Simulation summary

ZrRuPtZn (Pmmm) by rev-vdW-DF2 => volume per atom 15.8 Å³ per atom
RuSi (Pnma) by MACE-MPA-0 (machine-learned potential) => volume per atom 13.8 Å³ per atom
TiZrMo2Si2 (I4mm) by N12 => volume per atom 16.0 Å³ per atom
RhP (Cmcm) by rev-vdW-DF2 => volume per atom 15.5 Å³ per atom
Ag2PbS3 (Cmc2_1) by r²SCAN => volume per atom 25.5 Å³ per atom
MgCd3Te2S2 (Fmm2) by HSEsol => volume per atom 28.5 Å³ per atom
CrAs2 (C2/m) by AM05 => volume per atom 14.7 Å³ per atom
In3AlAs2Bi2 (Fmm2) by LDA => volume per atom 30.1 Å³ per atom
CaIrPtSi2 (I-4m2) by PBEsol => volume per atom 16.5 Å³ per atom
TiNbTa4C6 (C2/m) by PET-OMAD-S (machine-learned potential) => volume per atom 10.8 Å³ per atom
Ca3La3As2PS3 (Cm) by PBEsol => volume per atom 25.6 Å³ per atom
hexagonal Y2O3 (P-3m1), uniaxial [1-100] strain of +2.25% by PBEsol => volume per atom 13.3 Å³ per atom [expt.: unstrained Y2O3 (Ia-3): volume 15.07 Å³/atom (298 K, diffraction)]